First-principles data

Calculations on Al2Co (P-3m1, no. 164) with RPBE (remark: without LO-TO splitting) yield a highest optical phonon frequency at Γ of 382 cm⁻¹. Calculations on PtNi (R-3m) with optB88-vdW yield a total magnetic moment per atom of 0.5 μ_B/atom. Experiment gives Ni0.5Pt0.5 (alloy, Fm-3m) a saturation moment per atom of 0.22 μB (average moment per atom). With DFT (PBEsol), we obtain for ZnN2H4Se (P21, no. 4) a transverse sound velocity vt of the polycrystalline aggregate of 2.019 km/s and an elastic-constant Debye temperature TD of 300.5 K. With DFT (PBEsol), we obtain for ordered Ba0.5Sr0.5Hf0.5Ti0.5O3 (F-43m, no. 216) a formation energy of -3.3 eV/atom. Calculations on AuGa3 (Amm2, no. 38) with DFT (PBEsol) yield an electronic density of states near the Fermi level (within about 0.2 eV) of 0.354 states/eV per atom and a mean Fermi speed of 10.51 10⁵ m/s. With r2SCAN meta-GGA, we obtain for Ni20B6Sn3 (Fm-3m, no. 225) (+1.5% strain applied along the [111] axis) (remark: doubtful) a total magnetic moment per atom of 0.0 μ_B/atom. Calculations on 2H-copper aluminum oxide (P63/mmc, no. 194) with r2SCAN meta-GGA yield a volume of 10 A^3/atom. When it is measured, the volume is 9.99 Å³/atom (diffraction). Calculations on CdZn2O3 (C2, no. 5) (lattice fixed to that of MgZn2O3) with DFT (PBE) yield a theoretical minimum direct band gap of 0.380 eV. With PBE+D2, we obtain for bcc tin a volume of 28 A^3/atom. Measurements on Sn (I41/amd) find a volume of 27.06 Å³/atom (298 K, diffraction). Calculations on EuPdIn (Pnma) with PBE+U yield a maximum site-projected spin moment of 6.740 Bohr magnetons. Calculations on an atomically thin sheet of niobium disulfide with PET-OMat-S (machine-learned potential) yield a mean 2D Young's modulus of 72.78 N/m. With PET-MAD-S 1.6 (machine-learned potential), we obtain for PtCu3Al6 (Pm, no. 6) (-2% strain applied along the [001] axis) a volume of 15 A^3/atom. With HSE06@PBE, we obtain for MgZnSi2As4 (I-4) (-3.6% uniaxial strain along [110]) a theoretical minimum direct band gap of 1.750 eV. With DFT (PBEsol), we obtain for La3FeAl2O9 (P4/mmm, no. 123) (-1% strain applied along the [001] axis) a strain averaged over the two transverse directions of 0.261 %. Calculations on MgZnSe2 (P3m1) (+2.25% uniaxial strain along [11-20]) with PET-OMat-S+D3(BJ) (machine-learned potential) yield a strain energy of 2.011 meV per atom and an applied uniaxial stress (σ > 0 for tension) of 1.165 GPa. With SevenNet-l3i5+D3(BJ) (machine-learned potential), we obtain for PbSnAs2 (R3m) (+1.6% biaxial strain in the (0001) plane) a strain energy of 3.522 meV per atom and an average in-plane stress (tensile positive) of 1.032 GPa. Calculations on W3ReSe8 (P-6m2, no. 187) (+1.6% strain applied along the [11-20] axis) with HSE06 hybrid DFT yield a total magnetic moment per atom of 0.1 μ_B/atom. With DFT-LDA, we obtain for In4Al2P3Sb3 (P3m1) (remark: doubtful: it includes the strain energy of another functional's geometry) a formation energy of -0.1 eV/atom. With DFT-LDA, we obtain for A7 antimony (remark: doubtful) an electronic density of states near the Fermi level (within about 0.4 eV) of 0.185 states/eV per atom. Calculations on ordered Hf0.5Zr0.5NbSi2 (Pmmm, no. 47) (at a pressure of 9 GPa) with DFT (PBEsol) yield a volume of 15 A^3/atom. With SevenNet-l3i5 (machine-learned potential), we obtain for NbW (I41/amd, no. 141) (-1% (110) biaxial strain) a volume of 17 A^3/atom. With PET-OMAD-S (machine-learned potential), we obtain for Zn3GeSSe2Te (Pm, no. 6) a volume of 23 A^3/atom. Calculations on a sheet of GaAsSe2Te with r2SCAN meta-GGA yield a theoretical minimum direct band gap of 1.091 eV. With DFT (PBEsol), we obtain for YInF6 (P4/mmm, no. 123) (remark: doubtful) a directionally averaged hole effective mass (harmonic mean) of 3.382 mₑ. Calculations on beta-silver selenide (+0.75% (001) biaxial strain) with r2SCAN meta-GGA yield a volume of 20 A^3/atom. When unstrained Ag2Se (P212121) is measured, the volume is 19.80 Å³/atom (diffraction). With rev-vdW-DF2, we obtain for Nb2TiPdSi4 (Pm) a theoretical bandgap of 0.0 eV. With DFT (PBE), we obtain for hexagonal YAlO3 (P63/mmc) (+3% biaxial strain in the (11-20) plane) a strain component in the direction normal to (11-20) of -2.703 %. With PET-OMat-S (machine-learned potential), we obtain for Ta4Al3Ru (Im-3m) (remark: without LO-TO splitting) a highest optical phonon frequency at Γ of 300 cm⁻¹. Calculations on simple cubic germanium (Pm-3m, no. 221) with LAK yield a theoretical bandgap of 0.0 eV. With rev-vdW-DF2, we obtain for ordered W0.25Mo0.75S2 (Cmcm, no. 63) a volume of 18 A^3/atom. With SevenNet-0 (machine-learned potential), we obtain for CeCdCuO4 (I4mm) a volume of 13 A^3/atom. Calculations on SrRu2HfO6 (Fm-3m) with TPSS yield a total magnetic moment per atom of 0.2 μ_B/atom.